Simulation summary

DFT (PBEsol) gives monoclinic In₂Tl₃Cl₂Br₃ in Cm an E_form of -0.83 eV atom⁻¹.

DFT (r2SCAN) gives cubic V-Fe-Co-Sn compound VFeCoSn in F4̄3m (remark: doubtful) a magnetic moment per atom of 0.52 Bohr magnetons per atom.

DFT (r2SCAN) predicts that tetragonal Sc-Ti-Cu-Al compound ScTiCu₄Al₂ in P4/mmm has an E_form of -0.41 eV atom⁻¹.

DFT (r2SCAN) gives Cs2Rb2NaLi3S4 in Fmm2 a hole effective mass m_h* harmonically averaged over directions of 1.254 m0.

SCAN predicts that trigonal Sb₂GaN₂As in P3m1 (lattice parameters set to In₂GaN₂As values) has a density of states N(E) averaged over approximately E_F ± 0.2 eV of 0.352 states/eV per atom.

hybrid DFT (HSE06) gives monoclinic Hg₄Mg₂TeSSe₄ in C2/m a cell volume per atom of 23.1 Å³/atom.

DFT (r2SCAN) gives tetragonal BeZnSi₂As₄ in I4̄ a lowest optical phonon frequency at Γ (imaginary shown as negative) of 102.0 cm-1, a κ_l,avg (300 K) of 38.24 W/mK, a lattice contribution to the thermal conductivity normal to the c axis at 300 K of 38.68 W/mK, a lattice thermal conductivity in the c direction at 300 K of 37.37 W/mK and an average κ_L at 300 K (isotopically pure) of 40.03 W/mK.

DFT (PBEsol) predicts that triclinic platinum silicide Pt₅Si in P1̄ has a density of states N(E) averaged over approximately E_F ± 0.4 eV of 0.816 states/eV per atom and a largest normal-mode wavenumber at the simulation cell's Brillouin-zone center of 379.1 cm-1.

TASK predicts that CaZn4Se5 in I-4m2 has a hole effective mass m_h* harmonically averaged over directions of 0.792 m0.

PET-OMat-S (machine-learned potential) gives monoclinic Au₂Ca₄SbP in P2/m a bulk modulus of 48 GPa.

DFT (PBEsol) predicts that triclinic AgSrIBr₅ in P1 has a mean I NN distance of 2.694 Å.

BEEF-vdW predicts that monoclinic lithium oxide LiO₈ in Cm (at 3 GPa) has a density of states N(E) averaged over approximately E_F ± 0.2 eV of 0.337 states/eV per atom.

DFT (PBEsol) predicts that orthorhombic beryllium mercury sulfide BeHg₂S₃ in Imm2 has a cell volume per atom of 20.9 Å³/atom.

DFT (PBEsol) predicts that monoclinic potassium copper oxide K₅CuO₄ in C2/m has a calculated direct gap E_g,dir of 1.012 eV.

DFT (r2SCAN) predicts that CsYS2 in P63/mmc (remark: without LO-TO splitting) has a top zone-centre optical mode of 310 cm-1.

MACE-MPA-0 (machine-learned potential) gives hexagonal tungsten nitride WN in P6₃mc (remark: doubtful) a cell volume per atom of 9.9 Å³/atom. Experimentally, WN (P-6m2) has a volume of 10.23 Å³/atom (diffraction).

HSE06+BSE predicts that tetragonal AlGa₂BN₄ in P4̄2m (shear strain of +2.25% between the [100] and [001] directions) has a n at 589 nm including e–h interaction of 2.404.

DFT (PBEsol) predicts that rhombohedral magnesium tin zinc oxide MgSn₂Zn₂O₅ in R3m has a cell volume per atom of 14.0 Å³/atom.

PET-OMAD-S (machine-learned potential) predicts that trigonal Tl₂Y₂SSe₃ in P3m1 has a C44 of 22.45 GPa, a Poisson's ratio (Voigt–Reuss–Hill average) of 0.281, a polycrystalline P-wave velocity of 3.354 km/s, a transverse elastic wave velocity in the polycrystal of 1.851 km/s and a Debye temperature (elastic) of 204.6 K.

TASK gives tetragonal Cs-Ba-Sr-Bi compound Cs₄BaSr₃Bi₄ in I4̄2m (+0.8% equibiaxial strain in (001)) a calculated direct gap E_g,dir of 2.573 eV.

DFT (PBEsol) gives Rh2O3(II)-type Ga₂O₃ (-1% equibiaxial strain in (100)) (remark: without LO-TO splitting) a top zone-centre optical mode of 724 cm-1. Measurements on Ga2O3 (C2/m) find a highest zone-centre phonon of 767 cm⁻¹ (at room temperature, by Raman scattering, on a single crystal).

DFT (LDA) gives trigonal Se ((0001)-plane biaxial strain: +4.5%, cell clamped out of plane) (remark: doubtful: it relaxed to a cell whose proportions differ from the given one's by over 8%) a calculated band-gap energy of 0.41 eV. Measurements on unstrained Se (gray, helical chains, P3121) find a band gap of 1.84 eV.

hybrid DFT (HSE06) gives tetragonal titanium vanadium silicide Ti₂VSi₂ in P4/mbm a density of states N(E) averaged over approximately E_F ± 0.2 eV of 0.354 states/eV per atom.

HSE06+D3(BJ) predicts that trigonal TaTiCSe₂ in P3m1 has a lowest optical phonon frequency at Γ (imaginary shown as negative) of 107.4 cm-1.